Task: estimate the r²SCAN result for chalcopyrite MgSiP2 (space group I-42d).
Answer: energy of formation -0.53 eV per atom

Q: What does r²SCAN, corrected for spin-orbit coupling give for rhombohedral thallium arsenic selenide (space group R3m, #160)?
A: The energy of formation is -0.33 eV per atom.

Q: What does BLYP give for cubic sodium chlorate?
A: The isotropic shear modulus is 12.1 GPa, the isotropic Young's modulus is 30.6 GPa, the isotropic Poisson's ratio is 0.263, the elastic constant C11 is 39.6 GPa, the elastic constant C12 is 12.5 GPa and the elastic constant C13 is 12.5 GPa.
In experiments on it, the shear modulus is 13.56 GPa (cubic, 298 K, Hill average of single-crystal constants, resonance), the Poisson's ratio is 0.277 (cubic, 298 K, Hill average of single-crystal constants, resonance), the C11 is 49.2 GPa (cubic, single crystal, 298 K) and the C12 is 14.1 GPa (single crystal, 293 K, ultrasonic).

Q: What does PBEsol with ACBN0's U's give for tetragonal Ba₂ZrS₄ (space group I4/mmm, #139) (based on the r²SCAN-rVV10 crystal structure)?
A: The computed band gap is 1.38 eV.

Task: estimate the r²SCANh result for Heusler Pd₂ZrAl (space group Fm-3m, #225).
Answer: lattice constant a 6.413 Å
Experimentally, it has a = 6.394 Å (polycrystal, powder X-ray diffraction).

Q: What does r²SCAN-L give for epsilon-iron monosilicide?
A: The volume is 10.8 Å³ per atom.

Task: estimate the PET-OMAD, Reuss's bound at 300 K, on a structure that the potential relaxed and DFT didn't result for silicon.
Answer: bulk modulus 86 GPa
In the lab, it shows a bulk modulus of 98.8 GPa (isothermal).

Task: estimate the r²SCAN+D3 result for cubic lithium iodide.
Answer: isotropic shear modulus 15.5 GPa, isotropic Young's modulus 37.9 GPa, isotropic Poisson's ratio 0.222, elastic constant C11 41.1 GPa, elastic constant C12 13.5 GPa and elastic constant C13 13.5 GPa
In the lab, it shows a shear modulus of 10.89 GPa (rock salt, single crystal, 295 K, Hill average of single-crystal constants, ultrasonic pulse), a Young's modulus of 27.45 GPa (NaCl structure, polycrystal, 298 K, Voigt-Reuss-Hill average of single-crystal constants, from single-crystal elastic constants), a Poisson's ratio of 0.264 (single crystal, 300 K), a C11 of 28.5 GPa (NaCl type, 298 K, adiabatic) and a C12 of 14 GPa (single crystal, 298 K).

Q: What does r²SCAN give for orthorhombic nickel orthoborate (space group Pnnm, #58)?
A: The energy of formation is -1.81 eV per atom.

Task: estimate the PBE result for aluminum nitride.
Answer: volume 10.6 Å³ per atom
As measured, it has a volume of 10.43 Å³/atom (diffraction).

Task: estimate the MS2 result for 1T-zirconium disulfide.
Answer: volume 24.3 Å³ per atom

Task: estimate the r²SCAN result for 1T-titanium diselenide (remark: the same as without the splitting, since it is a metal in r²SCAN).
Answer: highest phonon at Γ with LO-TO splitting 298 cm⁻¹

Task: estimate the r²SCANh result for YAl2 (space group Fd-3m).
Answer: isotropic shear modulus 71.0 GPa, isotropic Young's modulus 167 GPa, isotropic Poisson's ratio 0.179, elastic constant C11 194 GPa, elastic constant C12 33.3 GPa and elastic constant C13 33.3 GPa
Measurements on it find a C11 of 171 GPa.

Task: estimate the r²SCAN result for chromium aluminum carbide MAX phase (space group P6₃/mmc, #194).
Answer: spin moment of Cr 1.32 μB and spin moment of C 0.09 μB

Q: What does r²SCAN give for orthorhombic Pd₂Al (space group Pnma, #62)?
A: The lattice constant a is 5.424 Å, the lattice constant b is 4.071 Å and the lattice constant c is 7.794 Å.

Q: What does revPBE+D3 give for ceria (CeO₂) (space group Fm-3m, #225)?
A: The isotropic shear modulus is 73.3 GPa, the isotropic Young's modulus is 193 GPa, the isotropic Poisson's ratio is 0.318, the elastic constant C11 is 338 GPa, the elastic constant C12 is 97.1 GPa and the elastic constant C13 is 97.1 GPa.
Experiment gives it a shear modulus of 82.7 GPa (cubic fluorite, ceramic, ultrasonic shear sound speed and XRD density), a Young's modulus of 215 GPa (polycrystal, nanoindentation), a Poisson's ratio of 0.3 (fluorite), a C11 of 403 GPa (Brillouin scattering) and a C12 of 105 GPa (fluorite, single crystal, 298 K).

Task: estimate the RPBE result for monoclinic WAl₄ (space group Cm, #8).
Answer: net moment 0.00 μB per atom

Task: estimate the BLYP result for layered LiVO2 (space group R-3m).
Answer: computed band gap 0.00 eV

Task: estimate the r²SCAN0 result for Ti3O5(OH)2 (space group C2/m) (on the r2SCAN+rVV10 structure).
Answer: computed least direct gap 5.89 eV
Experiment gives Ti3O5(OH)2 (layered trititanate, C2/m) a band gap of 3.65 eV (nanostructure, UV-vis diffuse reflectance).

Q: What does revPBE+D3 give for tetragonal SrCu₂O₂ (space group I4₁/amd, #141)?
A: The computed band gap is 1.72 eV.
When it is measured, the optical gap is 3.34 eV (at an unstated temperature, by spectroscopic ellipsometry, on a polycrystal).

Task: estimate the PBE+D3 result for Be4B (space group P4/nmm).
Answer: lattice constant a 3.294 Å and lattice constant c 6.888 Å
In the lab, it shows a = 3.369, c = 7.05 Å (diffraction).

Task: estimate the LDA result for brucite Mg(OH)2 (space group P-3m1).
Answer: elastic constant C33 111 GPa, elastic constant C44 37.0 GPa and elastic constant C66 65.8 GPa
Measurements on it find a C33 of 46.3 GPa (brucite, trigonal, single crystal, 300 K, Brillouin scattering) and a C44 of 21.7 GPa (brucite, trigonal, single crystal, 300 K, Brillouin scattering).

Task: estimate the revPBE result for tetragonal pentaniobium trisilicide (space group I4/mcm, #140).
Answer: volume 16.4 Å³ per atom
In experiments on it, the volume is 15.91 Å³/atom (diffraction).

Task: estimate the G0W0 and the Wannier-Mott model, for the lowest exciton, which may be dark or indirect result for TlInP2Se6 (space group P-1) (on the r2SCAN+rVV10 structure) (remark: estimated for the indirect exciton, with the direct one at 2.46 eV, and with the binding by the Wannier–Mott model).
Answer: computed optical gap 2.34 eV

Task: estimate the r²SCAN result for cubic LaIr₂ (space group Fd-3m, #227).
Answer: volume 19.0 Å³ per atom
Experimentally, LaIr2 (Fd-3m) has a volume of 18.92 Å³/atom (diffraction).

Task: estimate the r²SCAN+D3 result for orthorhombic Fe₃Al₂Si₄ (space group Cmcm, #63).
Answer: volume 12.0 Å³ per atom
Experiment gives it a volume of 12.81 Å³/atom (293 K, diffraction).

Q: What does RPBE give for sillenite-type Bi₁₂TiO₂₀?
A: The computed least direct gap is 2.87 eV.

Q: What does r²SCAN give for A15 V3Ge (space group Pm-3n)?
A: The cohesive energy is 4.84 eV per atom.

Task: estimate the vdW-DF-cx result for orthorhombic copper sulfate (space group Pnma, #62).
Answer: spin moment of Cu 0.56 μB
As measured, CuSO4 (Pnma) has an ordered moment of 0.83 μB (for Cu, 4.2 K).

Q: What does rVV10 give for monoclinic Ba₂CuTeO₆ (space group C2/m, #12) (remark: in its own antiferromagnetic order)?
A: The net moment is 0.00 μB per atom.

Q: What does BLYP give for tetragonal Sr₃Cu₂Sc₂O₅S₂ (space group I4/mmm, #139)?
A: The lattice constant a is 4.133 Å and the lattice constant c is 26.827 Å.
When Sr3Cu2Sc2O5S2 (I4/mmm) is measured, a = 4.076, c = 25.985 Å (diffraction).

Q: What does LC-ωPBE give for rock-salt sodium fluoride (r²SCAN-relaxed geometry)?
A: The computed band gap is 14.43 eV.
When it is measured, the optical gap is 10.71 eV.